Computed values

Nb2Se5 (C2/m)
functional: GGA-PBEsol
ΔE_f: -0.37 eV per atom

ordered SnS0.25Se0.25Te0.5 (No. 166)
functional: GGA-PBEsol
remark: without LO-TO splitting
maximum zone-center phonon frequency (no LO-TO splitting): 190 1/cm

Cu2Al3 (No. 164)
functional: r²SCAN
density of states within about 0.4 eV of the Fermi energy: 0.221 states/eV per atom
highest Gamma-point phonon wavenumber of the calculated cell: 360.9 1/cm

NbRu5Si4 (P4/mmm)
functional: PET-OMat-S (machine-learned potential)
remark: without LO-TO splitting
maximum zone-center phonon frequency (no LO-TO splitting): 444 1/cm

SrO4 (No. 10)
functional: rVV10
average volume per atom: 14.9 Å³ per atom

Ca3BeN2O (No. 123)
functional: GGA-PBEsol
Debye temperature from elastic wave velocities: 566.7 K

Sc6IrRuPt4 (No. 12)
functional: HSE
calculated bandgap: 0.00 eV

In4AlP3Sb2 (Imm2), at 6 GPa
functional: r²SCAN
lowest Γ-point phonon frequency excluding acoustic modes (imaginary reported as negative): 22.10 1/cm

VAu (P2/m)
functional: r2SCAN+rVV10
average volume per atom: 15.0 Å³ per atom

ordered NaBa0.25Sr0.75As (No. 215)
functional: GGA-PBEsol
remark: doubtful
static k value: 10.7

WP (No. 194), starting prototype: wurtzite
functional: PET-OMAD-S (machine-learned potential)
average volume per atom: 17.4 Å³ per atom
observed: WP (Pnma): volume = 14.39 Å³/atom (diffraction)

WMo8 (I4/mmm)
functional: HSE
calculated bandgap: 0.00 eV

Ca2TlInBr5Cl (No. 1)
functional: HSE
calculated smallest direct gap: 4.339 eV

TaBiO5 (No. 15)
functional: GGA-PBEsol
calculated smallest direct gap: 1.210 eV

LaLuS2 (No. 160)
functional: r²SCAN
density: 6.900 g/cm³
average nearest-neighbor distance ⟨d_NN⟩: 2.744 Å
unit cell dimension a: 3.885 Å
lattice parameter c: 20.87 Å
mean Lu-site bond distance (CN = 6): 2.704 Å

In2Al2N3P (No. 5)
functional: PET-OMAD-S (machine-learned potential)
average volume per atom: 14.8 Å³ per atom